DFT results

DFT-LDA run on lithium zinc nitride (space group F-43m) finished: volume = 9 Å³/atom [expt.: volume = 9.67 Å³/atom (diffraction)]
MACE-MPA-0 (machine-learned potential) run on shandite-type Ni3S2Sn2 (space group R-3m), at 7.5 GPa finished: volume = 15 Å³/atom [expt.: Ni3S2Sn2 (R-3m) at ambient pressure: volume = 16.25 Å³/atom (diffraction)]
GGA-PBE run on LiF (space group Fm-3m) finished: volume = 9 Å³/atom [expt.: volume = 8.17 Å³/atom (diffraction)]
DFT-LDA run on ClCs4F3 (space group Pm-3m) finished: volume = 29 Å³/atom
PET-OMAD-S (machine-learned potential) run on CdMgSe2 (space group R3m) finished: volume = 27 Å³/atom
r2SCAN meta-GGA run on B3InN4 (space group P-43m), +1.5% (001) biaxial strain finished: volume = 8 Å³/atom
GGA-PBEsol run on Al3W2 (space group I4/mmm) finished: volume = 15 Å³/atom
MACE-MPA-0 (machine-learned potential) run on Cu (space group Fm-3m) finished: volume = 12 Å³/atom [expt.: volume = 11.81 Å³/atom (diffraction)]
DFT-LDA run on B1 table salt finished: volume = 21 Å³/atom [expt.: volume = 22.42 Å³/atom (295 K, diffraction)]
GGA-PBEsol run on O8RuSi3 (space group Immm) (remark: not the ground state) finished: volume = 9 Å³/atom
DFT-LDA run on In2Ni (space group I4/mcm) finished: volume = 17 Å³/atom
RPBE run on cubic magnesium silicide, [111] axis strained uniaxially by +2% finished: volume = 22 Å³/atom [expt.: unstrained Mg2Si (Fm-3m): volume = 21.22 Å³/atom (diffraction)]